{"formula": "orthorhombic Mn₄Zr₃Ge₄", "sg": "Immm", "xc": "r2SCAN meta-GGA", "magnetic moment per atom [Bohr magnetons per atom]": 0.0}
{"formula": "orthorhombic Sn₆Zn₃Ca₂", "sg": "Cmcm", "xc": "r2SCAN meta-GGA", "magnetic moment per atom [Bohr magnetons per atom]": 0.0}
{"formula": "monoclinic Eu₃Si₄P₆", "sg": "P2₁/m", "xc": "r2SCAN meta-GGA", "remark": "the magnetic order is undecided", "magnetic moment per atom [Bohr magnetons per atom]": 1.6}
{"formula": "full-Heusler AlVFe₂", "xc": "r2SCAN meta-GGA", "magnetic moment per atom [Bohr magnetons per atom]": 0.0}
{"formula": "Sc3OsCu2", "sg": "P-3m1", "xc": "r2SCAN meta-GGA", "magnetic moment per atom [Bohr magnetons per atom]": 0.0}
{"formula": "beta-TaLi₃O₄", "xc": "r2SCAN meta-GGA", "magnetic moment per atom [Bohr magnetons per atom]": 0.0}
{"formula": "monoclinic KSbB₂O₆", "sg": "Cc", "xc": "r2SCAN meta-GGA", "magnetic moment per atom [Bohr magnetons per atom]": 0.0}
{"formula": "tetragonal Fe3B", "sg": "I-4", "xc": "r2SCAN meta-GGA", "magnetic moment per atom [Bohr magnetons per atom]": 1.8}
{"formula": "cubic Mg₂Si", "xc": "r2SCAN0", "magnetic moment per atom [Bohr magnetons per atom]": 0.0}
{"formula": "CaZn2P2", "sg": "P-3m1", "xc": "LAK", "magnetic moment per atom [Bohr magnetons per atom]": 0.0}
{"formula": "tetragonal Cd₃Mg₂TeS₄", "sg": "I4̄m2", "xc": "r2SCAN meta-GGA", "magnetic moment per atom [Bohr magnetons per atom]": 0.0}
{"formula": "triclinic MoNd₂Te₄O₁₄", "sg": "P1̄", "xc": "r2SCAN+rVV10", "remark": "4f moments left out", "magnetic moment per atom [Bohr magnetons per atom]": 0.0}
{"formula": "α-La", "xc": "r2SCAN meta-GGA", "magnetic moment per atom [Bohr magnetons per atom]": 0.0}
{"formula": "CaIn", "sg": "I4/mmm", "xc": "r2SCAN meta-GGA", "magnetic moment per atom [Bohr magnetons per atom]": 0.0}
{"formula": "tetragonal CuFe", "sg": "P4/mmm", "xc": "r2SCAN meta-GGA", "magnetic moment per atom [Bohr magnetons per atom]": 1.4, "experiment": "CuFe (alloy, Fm-3m): saturation moment per atom 1.162 μB (0 K, saturation magnetization)"}
{"formula": "cubic AlLiK₂F₆", "xc": "r2SCAN meta-GGA", "magnetic moment per atom [Bohr magnetons per atom]": 0.0}